Formula  Space group  Case  Method  Cell volume per atom [Å3/atom]  measured
NaAu2N  P4/mmm, #123  -  PBEsol  20.9  -
MgZnO2  P-4m2, #115  under an applied pressure of 10 GPa  LDA  10.9  -
CoNiSi4  R-3m, #166  +1.5% axial strain in the [0001] direction  PBEsol  12.7  -
C3Si  R3m, #160  -  TPSS  8.2  -
Pt8Al2Te  P4/mmm, #123  -  PBEsol  15.9  -
Pb2SnS3  I4/mmm, #139  under an applied pressure of 1 GPa  LDA  24.4  -
MnFeP2S6  C2  -  rev-vdW-DF2  19.0  -
Sc4Al3N7  R-3m, #166  R-3m ordering, 29% unlike pairs  MACE-MPA-0 (machine-learned potential)  10.2  -
WS2  P6_3/mmc, #194  -  GFN1-xTB (tight binding)  17.1  volume = 17.68 Å³/atom (diffraction)
YHf2Zr  P-6m2  -  LAK  26.0  -
CoTi  Pm-3m, #221  -  revTPSS  12.9  -
Y2ScInN4  Cm, #8  (001)-plane biaxial strain: +2%  r²SCAN  13.7  -
1T-SnSe2  -  -0.75% axial strain in the [0001] direction  PBE+D3(BJ)  25.5  unstrained SnSe2 (P-3m1): volume = 25.74 Å³/atom (diffraction)
Cs2TlScBr6  Fm-3m, #225  -  PBE  40.6  -
WPF  P-6m2, #187  under an applied pressure of 3 GPa  LDA  13.5  -
RuRh  R-3m, #166  -  PBEsol  13.5  -